[GGA-PBEsol] Cd8S7Se (P3m1): volume per atom = 25 Å³ per atom
[MACE-MPA-0 (machine-learned potential)] ZnSnO3 (Ibam): volume per atom = 18 Å³ per atom
[r²SCAN] simple cubic As: volume per atom = 20 Å³ per atom [experiment: As (R-3m): volume = 21.33 Å³/atom (78 K, diffraction)]
[GFN1-xTB (tight binding)] AlB5P6 (Amm2): volume per atom = 18 Å³ per atom
[rev-vdW-DF2] W4STe7 (Pm): volume per atom = 25 Å³ per atom
[GGA-PBEsol] ordered In0.25Al0.75P0.25As0.75 (Pm), -2.4% [001] uniaxial strain: volume per atom = 23 Å³ per atom
[GGA-PBE] Cs2WF4Cl2 (P4/mmm): volume per atom = 24 Å³ per atom
[PET-OMAD-S+D3(BJ) (machine-learned potential)] In2GaN3 (Cmc21): volume per atom = 14 Å³ per atom
[GGA-PBEsol] D022 TaAl3 (I4/mmm): volume per atom = 16 Å³ per atom [experiment: volume = 15.75 Å³/atom (293 K, diffraction)]
[LDA] Cu2PbSnS5 (P3m1), P = 2 GPa: volume per atom = 18 Å³ per atom
[GGA-PBE] ZrSiO4 (F-43m): volume per atom = 24 Å³ per atom [experiment: ZrSiO4 (I41/amd): volume = 10.90 Å³/atom (diffraction)]
[PET-OMAD-S (machine-learned potential)] ZnO (P42/mnm), -0.5% (001) biaxial strain: volume per atom = 12 Å³ per atom [experiment: unstrained ZnO (P63mc): volume = 11.90 Å³/atom (298 K, diffraction)]
[PW91] SrCd3F8 (Pm-3m), at 6 GPa: volume per atom = 14 Å³ per atom
[PET-MAD-S 1.6 (machine-learned potential)] Y2InGaS6 (P-6m2), at 6 GPa: volume per atom = 22 Å³ per atom
[r²SCAN] Cu3Se2 (Cmm2), -3.6% (001) biaxial strain: volume per atom = 17 Å³ per atom [experiment: unstrained Cu3Se2 (P-421m): volume = 17.54 Å³/atom (diffraction)]
[PET-OMat-S (machine-learned potential)] PdFe (R-3m): volume per atom = 14 Å³ per atom